- Ti3N4 (space group R-3m, rhombohedral): DFT (PBEsol) bulk modulus 235 GPa [experiment: Ti3N4 (I-43d): bulk modulus 290 GPa (X-ray P-V equation of state in a diamond anvil cell)]
- BaSr2O3 (space group Immm, orthorhombic): rigid-ion Morse (force field) bulk modulus 68 GPa
- Zr6MnIn2 (space group P-62m, hexagonal): DFT (PBEsol) bulk modulus 104 GPa
- TiMoNi2Zn2 (space group P-3m1, trigonal): DFT (PBEsol) bulk modulus 185 GPa